With r2SCAN+rVV10, we obtain for C4Cl6Ge2O4Ru (space group P21/c) (under 1 GPa) (remark: doubtful) an electron band mass of 3.63 m_e.

With DFT (PBEsol), we obtain for Y5Ge2O12 (space group C2/m) a formation energy from the elements of -3.03 eV per atom.

With vdW-DF3-opt1, we obtain for LiIrSi2O6 (space group R3) (remark: doubtful) a directional harmonic mean hole mass ⟨1/mh*⟩⁻¹ of 3.899 m_e.

With DSH, we obtain for C2H12Ga2N2 (space group P21/c) a calculated band gap of 7.84 eV.

With HSE06 hybrid DFT, we obtain for NiCu3Al3 (space group R3m) a formation energy from the elements of -0.19 eV per atom.

With r2SCAN meta-GGA, we obtain for Mg3Al2Se6 (space group R3) a c13 of 23.63 GPa, a c33 of 75.97 GPa, a c44 of 16.44 GPa, a ν (Hill average) of 0.292, a polycrystalline longitudinal sound velocity of 4.182 km s⁻¹ and a transverse acoustic velocity vT in polycrystalline form of 2.266 km s⁻¹.

With evGW0@r2SCAN, we obtain for Cs2SnCl3Br (space group I4mm) a calculated lowest direct band-gap energy E_dir of 3.022 eV.

With vdW-DF2, we obtain for Sr4AuAg3 (space group Pmm2) (same cell size and shape as Sr4AuZn3) a N(E) within ~0.2 eV of EF of 0.617 states/eV per atom.

Calculations on SnC (space group P63mc) with WC yield an atomic volume of 15.9 Å³/atom.

Calculations on PoSbBr (space group P3m1) with r2SCAN+D3(BJ) yield a directional harmonic mean hole mass ⟨1/mh*⟩⁻¹ of 0.206 m_e, a polycrystalline shear modulus in the Voigt-Reuss-Hill approximation of 15.38 GPa, a modulus of elasticity (Hill average) of 38.94 GPa, a c11 of 59.29 GPa and a c12 of 16.83 GPa.

With r2SCAN+D3(BJ), we obtain for monoclinic tetrathiafulvalene (C6H4S4) (biaxial ε∥ = +1.5%, (001) plane) a lattice parameter a of 7.366 Å, a lattice parameter b of 3.953 Å, a unit cell dimension c of 13.54 Å, a mass per unit volume of 1.754 g cm⁻³, an average nearest-neighbour interatomic distance of 1.307 Å and a shortest center-to-vertex distance in the H coordination polyhedron of 1.080 Å. Experiment gives C6H4S4 (P21/c) a = 7.352, b = 4.018, c = 13.901 Å (single crystal, 290 K, single-crystal X-ray diffraction, on the paper's own axes).

With SOGGA, we obtain for Ti4IrNi3 (space group R-3m) (biaxial ε∥ = -1.6%, (0001) plane) an atomic volume of 13.2 Å³/atom.

Calculations on 6H-zinc(II) sulfide with r2SCAN meta-GGA yield a calculated lowest direct band-gap energy E_dir of 2.744 eV. Experiment gives it a band gap of 3.84 eV (6H).

With DFT (PBEsol), we obtain for PdRu6Sn4 (space group P3m1) (under 3 GPa) an atomic volume of 16.3 Å³/atom.

With HSE06 hybrid DFT, we obtain for PbSbSe2I (space group C2/m) (at 4.5 GPa) a lattice parameter a of 13.94 Å, a lattice parameter b of 4.056 Å, a unit cell dimension c of 10.37 Å, a mass per unit volume of 6.955 g cm⁻³, an average nearest-neighbour interatomic distance of 2.813 Å and a shortest center-to-vertex distance in the I coordination polyhedron of 3.118 Å.

With WC, we obtain for Al4N2PSb (space group Amm2) a formation energy from the elements of -0.60 eV per atom.